Computed values

Within r²SCAN+rVV10, WMo₂Br₁₂ (No. 162) is found to have a calculated band-gap energy of 0.5 eV.
Within r²SCAN+rVV10, orthorhombic CaBaGe (Pnma, #62) is found to have a calculated band-gap energy of 0.4 eV.
As measured, BaTiSe3 (P31c) has a band gap of 0.2 eV (lowest absorption edge in polarised infrared transmission). BaTiSe3 (P63mc) was studied in HSE, where its calculated band-gap energy equals 0.1 eV.
Within r²SCAN+rVV10, rhombohedral Mn<sub>4</sub>ZnS<sub>5</sub> (R3m, #160) is found to have a calculated band-gap energy of 2.2 eV.